Calculated properties

crystal & symmetry & method & remark & top optical phonon [cm⁻¹] & expt. \\
\hline
RuRhCo$_2$ & P2/m & MACE-MPA-0 (machine-learned potential) & without LO-TO splitting & 239 & - \\
rock-salt ScAs & Fm-3m & DFT-PBE & without LO-TO splitting & 233 & - \\
FeCo$_3$B$_4$ & Pm & PET-OMat-S (machine-learned potential) & without LO-TO splitting & 686 & - \\
ilmenite-type magnesium metagermanate & R$\bar{3}$ & DFT (LDA) & without LO-TO splitting & 706 & highest zone-centre phonon 722 cm⁻¹ (powder, Raman and infrared spectroscopy) \\